ZrIr3Ge2Si2 [Pm] was studied in AM05 (remark: doubtful: it includes the strain energy of another functional's geometry), where its formation energy equals -0.44 eV/atom.
Within BEEF-vdW, In2SbAs [P-6m2] is found to have a formation energy of 0.05 eV/atom.
Within MS2, orthorhombic YFeSi [Pnma] (remark: doubtful: it includes the strain energy of another functional's geometry) is found to have a formation energy of -0.41 eV/atom.
Within PET-OMat-S+D3(BJ) (machine-learned potential), tetragonal Be4HgTe5 [I-4m2] is found to have a formation energy of -0.24 eV/atom.
Experimentally, Na4NpO5 (I4/m) has a formation enthalpy of -2300 kJ/mol (298.15 K, solution calorimetry). Within DFT (PBEsol), tetragonal Na4NpO5 [I4/m] is found to have a formation energy of -2.21 eV/atom.
Within rVV10, trigonal Ti2MoS2Se4 [P3m1] is found to have a formation energy of -0.90 eV/atom.
B19 TiPt [Pmma] was studied in hybrid DFT (HSE06) (remark: doubtful: it includes the strain energy of another functional's geometry), where its formation energy equals -1.05 eV/atom.
hexagonal Nb3TiSi2Sn2 [P-6m2] was studied in SCAN (remark: doubtful: it includes the strain energy of another functional's geometry), where its formation energy equals -0.29 eV/atom.
Within DFT (PBEsol), InPS3Se [P1] is found to have a formation energy of -0.35 eV/atom.
Within DFT (PBEsol), trigonal RbKPb2Bi2 [P3m1] is found to have a formation energy of -0.23 eV/atom.
orthorhombic Ca3SiO [Imma] was studied in DFT (LDA), where its formation energy equals -1.83 eV/atom.
Nb6AlGa [Pm-3] was studied in DFT (LDA) (remark: doubtful: it includes the strain energy of another functional's geometry), where its formation energy equals -0.18 eV/atom.
Within DFT (PBEsol), trigonal CuAuAgSn2 [P3m1] is found to have a formation energy of 0.05 eV/atom.
orthorhombic Sc10Sb3As5Te2 [Amm2] was studied in DFT (PBEsol), where its formation energy equals -1.22 eV/atom.
cubic Cu6PbWS8 [F-43m] was studied in SG4, where its formation energy equals -0.31 eV/atom.
Within MACE-MPA-0 (machine-learned potential), monoclinic Nb3Mo2WC2N4 [Cm] is found to have a formation energy of -0.49 eV/atom.
Nb6C [P-31m] was studied in DFT (PBEsol), where its formation energy equals 0.00 eV/atom.
tetragonal Fe2CoPdNi4 [P4/mmm] was studied in hybrid DFT (HSE06) (remark: doubtful: it includes the strain energy of another functional's geometry), where its formation energy equals -0.21 eV/atom.
Within DFT (PBEsol), Mn4CoGe [Cmmm] (remark: doubtful) is found to have a formation energy of -0.08 eV/atom.
monoclinic CdHfNbC [P2/m] was studied in DFT (r2SCAN), where its formation energy equals -0.54 eV/atom.
Within PET-MAD-S 1.6 (machine-learned potential), hexagonal GaSeF [P6_3mc] is found to have a formation energy of -1.31 eV/atom.
tetragonal LaCdIn5 [P4/mmm] was studied in SevenNet-0 (machine-learned potential), where its formation energy equals -0.28 eV/atom.
Within DFT (PBEsol), tetragonal Hf2Cu2GeSiAs2 [P-4m2] is found to have a formation energy of -0.58 eV/atom.
Within SCAN+rVV10, ScInS2 [R-3m] is found to have a formation energy of -1.55 eV/atom.